{"formula": "Mn2Pb2S3Te", "sg": "Pm", "xc": "LDA", "formation enthalpy [eV atom⁻¹]": -0.33}
{"formula": "Hg2MgTe4Zn", "sg": "R3m", "xc": "r²SCAN", "volume [A^3/atom]": 33.3}
{"formula": "TiPtGa", "sg": "P63/mmc", "xc": "optB86b-vdW", "density of states within about 0.2 eV of the Fermi energy [states/eV per atom]": 0.611}
{"formula": "Lu4N2SSeTe", "sg": "Cm", "xc": "TASK", "theoretical energy gap [eV]": 2.09}
{"formula": "LaAu5", "sg": "P4/mmm", "xc": "HSE06", "formation enthalpy [eV atom⁻¹]": -0.33}
{"formula": "Al5C3N", "sg": "P63mc", "case": "+3% biaxial strain in the (10-10) plane", "xc": "r²SCAN", "remark": "without LO-TO splitting", "highest Γ-point phonon frequency [cm^-1]": 826, "lab value": "unstrained Al5C3N (P63mc): highest zone-centre phonon 855 cm⁻¹ (powder, Raman backscattering)"}
{"formula": "CsIK2O", "sg": "P4/mmm", "xc": "LDA", "volume [A^3/atom]": 30.6}
{"formula": "In3GaP3As", "sg": "Cm", "xc": "PBEsol", "formation enthalpy [eV atom⁻¹]": -0.23}